Calculated properties

When BAlAs₂ [Pmm2] (biaxially strained by -3% in the (001) plane) is calculated with GGA-PBEsol, the ΔE vs. the undeformed cell is 18.38 meV/atom and the avg. in-plane stress (+ = tension) is -5.762 GPa. We ran PET-OMAD-S (machine-learned potential) on L12 Au₃Cu (-4.5% [111] uniaxial strain) and found that its volume per atom is 15.5 Å^3/atom. As measured, unstrained Au3Cu (Pm-3m) has a volume of 17.07 Å³/atom (diffraction). We ran LDA on Na₂HgS₂ [I4/mmm] and found that its heat of formation is -0.81 eV per atom. When Cu₄TiTe₄ [I4̄2m] is calculated with PET-OMAD-S (machine-learned potential), the incompressibility is 59 GPa.